First-principles data

HSE06 gives Ag3PS4 in Pmn21 a calculated widest gap near the Fermi level of 2.288 eV and a calculated gap between filled and empty levels of 2.288 eV. When it is measured, the band gap is 2.43 eV (powder, diffuse reflectance).
r2SCAN gives a (100) thin film of Ga₂HfY₂ (about 14 Å thick, orientation given in the ordered crystal's axes, with aluminum in place of the outermost gallium) a density of states within about 0.2 eV of the Fermi level of 1.007 states/eV per atom.
HISS gives zirconium disilicide in C2/c, monoclinic a density of states within about 0.4 eV of the Fermi level of 0.209 states/eV per atom.
r2SCAN gives a (110)-oriented fluorite-type Sn₂Pt surface in Fm3̄m, cubic (6.8 Å thick layer) a calculated band gap of 0.00 eV.
DD-r2SCANH predicts that Si substituting for Ge in Sr3HfGe2O9 in P-3m1 (1 in 6) has a calculated widest gap near the Fermi level of 5.640 eV and a calculated gap between filled and empty levels of 5.640 eV.
rVV10 predicts that lithium on the hafnium site (Li(Hf)) in 1T-hafnium disulphide in P3̄m1, trigonal (1-in-9 replacement) (remark: doubtful: the moment doesn't fit the electron count, so bands are partly filled on this k-mesh) has a calculated widest gap near the Fermi level of 0.980 eV and a calculated gap between filled and empty levels of 0.000 eV. In the lab, undoped HfS2 (P-3m1) shows a band gap of 1.9 eV.
r2SCAN gives Pt₂NiI₉ in P321, trigonal a density of states within about 0.4 eV of the Fermi level of 0.520 states/eV per atom, a spin polarisation near the Fermi level of -29.00 % and a largest spin moment on one atom of 1.156 μB.
PBEsol gives a neutral vacant nickel site (Va(Ni)) (next to 4 Fe, 4 Ni and 4 Pt) in Ni₃PdPt₂Fe₂ in P4mm, tetragonal (32 atoms/cell) a mean outward shift of the defect site's first shell of neighbours of -0.022 Å and a largest shift of a host atom of 0.047 Å.
r2SCAN+D3(BJ)-ATM predicts that gallium on the germanium site (Ga(Ge)) in zinc orthogermanate in R3̄, rhombohedral (1-in-6 replacement) has a net spin moment of the cell of 1 μB and a largest spin moment on one atom of 0.271 μB.
rev-vdW-DF2 predicts that a 2D form of platinum(IV) sulfide in R3̄m, rhombohedral (3-layer-thick film) has an electron affinity of 5.04 eV.
r2SCAN+SOC predicts that tin on the antimony site (Sn(Sb)) in Ga₂YSb in P4/mmm, tetragonal (1-in-8 replacement) has a density of states within about 0.4 eV of the Fermi level of 0.357 states/eV per atom.
r2SCAN gives a (110) thin film of Al₂NiTa (slab thickness of about 8 Å, surface indexed in the ordered cell) a density of states within about 0.2 eV of the Fermi level of 0.462 states/eV per atom.
r2SCAN gives a neutral Th vacancy in BaThP2O8 in C2/c (48-atom cell) a mean outward shift of the defect site's first shell of neighbours of 0.142 Å and a largest shift of a host atom of 0.480 Å.
HSE06 predicts that the (11-20) surface of InGaNAs in R3m (7.4 Å film) has an ionization energy of 5.20 eV.
PBEsol predicts that a (100)-oriented InPdMg₃ surface in C2/m, monoclinic (10.2 Å thick layer) (remark: doubtful) has a density of states within about 0.2 eV of the Fermi level of 0.384 states/eV per atom.
optPBE-vdW gives a (001)-oriented orthorhombic FeLuO₃ surface (10.1 Å thick layer) (remark: doubtful: it includes the strain energy of another functional's geometry) a surface energy of 1.47 J/m².
LDA predicts that a (001)-oriented yttrium indate surface in Pnma, orthorhombic (5.5 Å thick layer) has an ionization energy of 6.35 eV.
MACE-MPA-0 (machine-learned potential) predicts that ordered Hg₀.₄Mg₀.₆S₀.₂Te₀.₈ in Cm, monoclinic has a volume of 33.7 Å³ per atom.
HSE06 predicts that a (100) thin film of CdPb₄Te₅ (approximately 8 Å thick, {322} in cubic notation, with selenium replacing the outermost tellurium) has a calculated smallest direct gap of 1.014 eV.
PBEsol+DMFT predicts that the neutral lithium interstitial (Liᵢ) in ordered VW₀.₅Mo₀.₅S₄ in P6̄m2, hexagonal (36 atoms/cell) has a largest lasting moment of a d shell in the paramagnet of 0.477 μB and a largest instantaneous moment of a d shell of 1.825 μB.
r2SCAN+SOC predicts that the (100) surface of In3GaAlSb5 in Imm2 (6.8 Å film) (remark: doubtful: it includes the strain energy of another functional's geometry) has a surface energy of 0.52 J/m².
BEEF-vdW predicts that a neutral vacant ruthenium site (Va(Ru)) in Co₂RuTa in I4/mmm, tetragonal (32 atoms/cell) has a density of states within about 0.4 eV of the Fermi level of 1.189 states/eV per atom.
HSEsol predicts that a (110)-oriented MgSr₂Sb₂ surface in Cmc2₁, orthorhombic (9.2 Å thick layer) has a calculated smallest direct gap of 1.210 eV.
optB86b-vdW predicts that arsenic on the oxygen site (As(O)) (next to 3 Ca and 3 Mg) in MgCa₂O₃ in P3̄m1, trigonal (1-in-12 replacement) has a net spin moment of the cell of 0.998 μB and a largest spin moment on one atom of 0.301 μB.
r2SCAN predicts that a neutral vacant oxygen site (Va(O)) (site 1 of 4) in VCrP₂O₈F₂ in P1̄, triclinic (28-atom host supercell, chemical potentials taken from the elemental phases) (remark: doubtful: it includes the strain energy of another functional's geometry) has a formation energy of 2.51 eV.
B3PW91 predicts that gallium on the molybdenum site (Ga(Mo)) in powellite (calcium molybdenum oxide) (1-in-4 replacement) has a calculated widest gap near the Fermi level of 2.483 eV, a calculated gap between filled and empty levels of 0.000 eV, a net spin moment of the cell of 3 μB and a largest spin moment on one atom of 0.622 μB. As measured, undoped CaMoO4 (I41/a) has a band gap of 3.87 eV (powder, optical band gap).
r2SCAN+D3(BJ) predicts that a 2D form of PVS₄ in C2/m, monoclinic (1 ML) (remark: doubtful: it includes the strain energy of another functional's geometry) has a formation energy of -0.62 eV per atom.
LDA gives Pb substituting for Pd in MoSi2-type Ti2Pd in I4/mmm (1 in 9) a density of states within about 0.4 eV of the Fermi level of 0.879 states/eV per atom.
r2SCAN+SOC predicts that Zn substituting for Sn in Y5Sn3 in P63/mcm (1 in 12) (remark: doubtful: it includes the strain energy of another functional's geometry) has a substitution energy of 1.81 eV.
LDA predicts that ordered Mg₀.₂₅Cd₀.₅Zn₀.₂₅Te₀.₇₅S₀.₂₅ in Cm, monoclinic has a volume of 29.0 Å³ per atom.
r2SCAN gives a (100)-oriented Cu₂Y₂Mg surface in P4/mbm, tetragonal (11.4 Å thick layer) a surface energy of 1.32 J/m².
HSE06 gives selenium on the molybdenum site (Se(Mo)) in wolframite-type magnesium molybdate (1-in-4 replacement) a calculated widest gap near the Fermi level of 3.779 eV and a calculated gap between filled and empty levels of 3.779 eV. Measurements on MgMoO4 (C2/m) find an optical gap of 4.97 eV (the energy at which the edge's Urbach tails converge, from 100 to 500 K, by optical absorption, on a single crystal).